Simulation summary

Cs3K2AuBi2 (R-3m) was studied in HSE06, where its mass density equals 5.140 g cm⁻³, its mean nearest-neighbour (NN) spacing equals 3.415 Å, its lattice parameter a equals 6.366 Å, its lattice parameter c equals 30.15 Å and its mean first-shell distance at the Bi site equals 2.763 Å.
Within PBEsol, ZrFeCo₄ (F4̄3m, #216) (biaxial ε_∥ = -2.4%, (001) plane) is found to have a calculated band gap of 0.00 eV.
alpha-Cr (biaxial ε_∥ = +0.5%, (001) plane) was studied in r2SCAN, where its atomic volume equals 11.3 Å³/atom. Measurements on unstrained Cr (Im-3m) find a volume of 11.99 Å³/atom (diffraction).
Within PET-OMat-S+D3(BJ) (machine-learned potential), PbHg3TeSe3 (Cm) is found to have an atomic volume of 30.4 Å³/atom.
Pb₂CdS₂Se (C2/m, #12) was studied in r²SCAN+SOC, where its direction-averaged hole mass m_h (harmonic mean) equals 0.225 m_e.
Ta6W (R-3) was studied in PET-OMAD-S (machine-learned potential), where its min. optical phonon freq. at Γ (imag. as negative) equals 77.53 cm-1.
Within r2SCAN, LaSrZn2Sn2 (P-3m1) is found to have a heat of formation of -0.69 eV atom⁻¹.
Ca₄HfPtO₈ (P2/m, #10) (biaxial ε_∥ = -1.5%, (010) plane) was studied in HSE06, where its calculated band gap equals 2.92 eV.